Computed values

1. fluorite-type SnO2 (Fm-3m): PBE C44 8.43 GPa, isotropic Poisson ratio (VRH) 0.367 [measured: SnO2 (P42/mnm): Poisson's ratio = 0.29 (single crystal, Voigt-Reuss-Hill average of ultrasonic elastic constants)]
2. Sn2CGe (P-4m2): PET-OMAD-S (machine-learned potential) C44 40.72 GPa